First-principles data

FeRh2S4 (I41/amd, tetragonal), Cr-on-Fe substitution (Cr_Fe), 1 out of 4 by GGA-PBEsol (remark: doubtful) => lattice constant a 6.810 Å, lattice constant c 9.650 Å, mean distance from the doped site to its 4 nearest neighbours 2.210 Å, change in volume per atom 4.191 %
PuFe3B2 (P6/mmm), La substituting for Pu, 25% La by GGA-PBEsol (remark: doubtful) => lattice constant a 5.116 Å, lattice constant c 2.816 Å, mean distance from the doped site to its 20 nearest neighbours 2.941 Å, change in volume per atom 1.834 %
Sc2CoSnO6 (R3, rhombohedral), S-on-O substitution (S_O) (site 1 of 2), 1 out of 24 by r²SCAN => lattice constant a 5.363 Å, lattice constant c 14.42 Å, mean distance from the doped site to its 4 nearest neighbours 2.380 Å, change in volume per atom 3.146 %
Ti2RhC (R-3m, rhombohedral) by r²SCAN => lattice constant a 2.990 Å, lattice constant c 19.64 Å
Cu2AlS3 (Cc, monoclinic) by r²SCAN => lattice constant a 6.454 Å, lattice constant b 11.16 Å, lattice constant c 6.403 Å
La4AgZn3 (P4/mmm, tetragonal), Pd-on-Ag substitution (Pd_Ag), 1 out of 4 by r²SCAN => lattice constant a 3.782 Å, lattice constant c 14.84 Å, mean distance from the doped site to its 8 nearest neighbours 3.204 Å, change in volume per atom -0.938 %
URu2Si2 (C2/m, monoclinic), Y-on-U substitution (Y_U), 1 out of 6 by GGA-PBEsol => lattice constant a 5.803 Å, lattice constant b 9.473 Å, lattice constant c 4.105 Å, mean distance from the doped site to its 18 nearest neighbours 3.191 Å, change in volume per atom 0.266 %
HgGeSb2 (I-42d, tetragonal) by r²SCAN => lattice constant a 6.382 Å, lattice constant c 12.38 Å, density 6.805 g/cm³, mean distance to the nearest neighbour 2.705 Å, shortest distance between two atoms 2.671 Å
Cd2ZnSe3 (Imm2, orthorhombic), Cu-on-Cd substitution (Cu_Cd), 1 out of 10 by r²SCAN => lattice constant a 4.159 Å, lattice constant b 12.57 Å, lattice constant c 5.972 Å, mean distance from the doped site to its 4 nearest neighbours 2.424 Å, change in volume per atom -2.336 %
Cd4HgSeTe4 (Cm) by HSE => lattice constant a 7.944 Å, lattice constant b 4.586 Å, lattice constant c 18.87 Å, density 6.049 g/cm³, mean distance to the nearest neighbour 2.785 Å, β of the conventional cell 98.10 °
Ba2HfSe4 (P21/m, monoclinic), Zr-on-Hf substitution (Zr_Hf), 1 out of 4 by r²SCAN => lattice constant a 7.474 Å, lattice constant b 7.300 Å, lattice constant c 9.192 Å, mean distance from the doped site to its 4 nearest neighbours 2.513 Å, change in volume per atom 0.192 %
Li4Sr3Ge2N6 (C2/m, monoclinic) by HSE => lattice constant a 6.120 Å, lattice constant b 10.00 Å, lattice constant c 6.293 Å; vs experimental value: a = 6.14, b = 10.021, c = 6.313 Å (single crystal, on the paper's own axes)
La2FeZnC (P4/mmm, tetragonal) by GGA-PBEsol => lattice constant a 5.259 Å, lattice constant c 3.643 Å
In2BiSe4 (Imma, orthorhombic), Sb-on-Se substitution (Sb_Se) (next to 1 Bi and 3 In), 1 out of 16 by r²SCAN => lattice constant a 8.324 Å, lattice constant b 8.416 Å, lattice constant c 11.95 Å, mean distance from the doped site to its 4 nearest neighbours 2.875 Å, change in volume per atom 1.034 %
Cu2NiZnTe4 (I-42m, tetragonal), Cr-on-Cu substitution (Cr_Cu), 1 out of 8 by r²SCAN (remark: doubtful: the cells may be in different spin or electronic states, so their differences needn't come from the stated change) => lattice constant a 5.900 Å, lattice constant c 11.85 Å, change in volume per atom 2.080 %
Zr4N3 (P-1), Hf substituting for Zr (5-fold site), 1 in 16 by r²SCAN => lattice constant a 3.256 Å, lattice constant b 5.611 Å, lattice constant c 5.627 Å, mean distance from the doped site to its 5 nearest neighbours 2.249 Å, change in volume per atom -0.301 %